DFT results

Measurements on bulk GeBiSbTe4 (trigonal, R-3m) find a band gap of 0.2 eV. We ran PBE+rVV10L on a freestanding sheet of GeBiSbTe4 (space group Cm) (2 layers thick) and found that its calculated E<sub>g</sub> is 0.00 eV. We ran r2SCAN on LaAu (space group Cmcm) and found that its density of states within about 0.2 eV of the Fermi energy is 0.637 states/eV per atom and its ⟨v<sub>F</sub>⟩ is 4.933 10⁵ m/s. In experiments on Ir (Fm-3m), the vacancy formation energy is 1.97 eV. When a neutral lattice vacancy in face-centered cubic iridium (27-atom cell, from the pure elements) is calculated with GFN1-xTB (tight binding), the E<sub>form</sub> is -0.49 eV. When bulk As2O3 (monoclinic, P21/c) is measured, the band gap is 4.0 eV. We ran HSE06@PBE on a nanosheet of As<sub>2</sub>O<sub>3</sub> (arsenic trioxide) (space group Fdd2) (3 layers) and found that its calculated direct gap E<sub>g</sub>,dir is 4.845 eV. When In2AlGaTe4 (space group P3m1) is calculated with rev-vdW-DF2, the orientationally averaged effective hole mass (harmonic average) is 0.160 mₑ, the VRH shear modulus G is 13.64 GPa, the Young's modulus E in the Hill approximation is 34.11 GPa, the maximum phonon frequency at Γ (simulation cell) is 365.0 1/cm, the ΔH<sub>mix</sub> relative to InGaTe<sub>2</sub> (P-6m2) and InAlTe<sub>2</sub> (P-6m2) is -3.598 meV/atom and the Poisson's ratio (Hill) is 0.251. When ordered Zn<sub>0.4</sub>Cd<sub>0.6</sub>S<sub>0.8</sub>Te<sub>0.2</sub> (space group I-4m2) is calculated with AM05 (remark: doubtful: the gap is so narrow that the bands may be inverted), the orientationally averaged effective hole mass (harmonic average) is 0.473 mₑ. When InYAl<sub>2</sub>N<sub>4</sub> (space group P-42m) is calculated with PBE0@PBE, the calculated largest energy gap near the Fermi level is 3.149 eV and the calculated HOMO-LUMO energy gap ΔE<sub>HL</sub> is 3.149 eV. When the (0 0 1) MgZr<sub>2</sub>O<sub>5</sub> surface (space group Cmcm) (5.2 Å film) is calculated with PBE (remark: doubtful: it includes the strain energy of another functional's geometry), the surface formation energy is 1.47 J/m2. When a nanosheet of MoSeTe (space group Pmn2<sub>1</sub>) (1 layer) is calculated with LDA (remark: doubtful: it includes the strain energy of another functional's geometry), the formation energy per atom is -0.39 eV/atom. When the (0 1 0) surface plane of ZnGeN<sub>2</sub> (zinc germanium nitride) (space group P2<sub>1</sub>/c) (9.6 Å film) is calculated with PBEsol, the electron affinity (EA) is 4.34 eV. We ran LDA on the (0 1 0) TlBS<sub>3</sub> surface (space group P2<sub>1</sub>/c) (17.6 Å film) and found that its VBM depth below vacuum is 4.90 eV. Measurements on HfO2 (phase not stated) find a formation enthalpy of -1146 kJ/mol. We ran SevenNet-0 (machine-learned potential) on tetragonal hafnium oxide and found that its formation energy per atom is -3.53 eV/atom. When the (11-20) surface of AgCd (space group P-6m2) (10.5 Å film) is calculated with PBEsol, the WF is 4.26 eV. When the (0 1 0) Pd<sub>2</sub>Zn surface (space group Pnma) (4.2 Å film) is calculated with PBE, the WF is 4.72 eV. When the (1 1 0) surface plane of Cs (cesium) (space group Fm-3m) (10.7 Å film) is calculated with PBE+D3(BJ) (remark: doubtful: it includes the strain energy of another functional's geometry), the surface formation energy is 0.09 J/m2. We ran PBE+D3(BJ) on Bi3SbSe3Te3 (space group Pm) and found that its length of lattice vector a is 7.272 Å, its unit-cell parameter b is 4.231 Å, its lattice parameter c is 10.13 Å, its volumetric mass density is 7.457 g/cm³, its mean nearest-neighbour (NN) spacing is 2.921 Å and its lattice parameter β (conventional cell) is 102.0 degrees. Experiment gives CaN2 (I4/mmm) a = 3.575, c = 5.984 Å (298 K, powder X-ray diffraction). When CaN<sub>2</sub> (calcium diazenide) (space group I4/mmm) is calculated with r2SCAN, the length of lattice vector a is 3.578 Å and the lattice parameter c is 5.968 Å. We ran PW91 on the (0 0 1) surface plane of ZnP<sub>2</sub>O<sub>6</sub> (zinc metaphosphate) (space group C2/c) (4.7 Å film) (remark: doubtful: it includes the strain energy of another functional's geometry) and found that its surface formation energy is 0.89 J/m2. In experiments on SnS2 (P-3m1), the ionisation energy is 6.44 eV (single crystal, 300 K, slight surface contamination, possible band bending, XPS). When a nanosheet of 1T-tin disulfide (1 layer) is calculated with PBE+D3(BJ), the VBM depth below vacuum is 6.74 eV. When the (100) surface of Sc2GaAl3N6 (space group C2/m) (13.6 Å film) is calculated with r2SCAN, the VBM depth below vacuum is 3.87 eV. We ran PBE+D3(BJ) on a nanosheet of SnC (tin carbide) and found that its mean 2D Young's modulus is 99.75 N/m. When the (11-20) ordered AlP<sub>0.75</sub>As<sub>0.25</sub> surface (space group R3m) (7.8 Å film) is calculated with HSE06, the calculated direct gap E<sub>g</sub>,dir is 2.253 eV. When ordered Mo<sub>0.5</sub>W<sub>0.5</sub>PO<sub>5</sub> (space group P4mm) is calculated with PBEsol, the net spin moment is 0.09 μB per atom. We ran rVV10 on a neutral tungsten-site vacancy in ordered W<sub>0.5</sub>Mo<sub>0.5</sub>S<sub>2</sub> (space group P-3m1) (36-atom cell, from the pure elements) and found that its E<sub>form</sub> is 5.15 eV.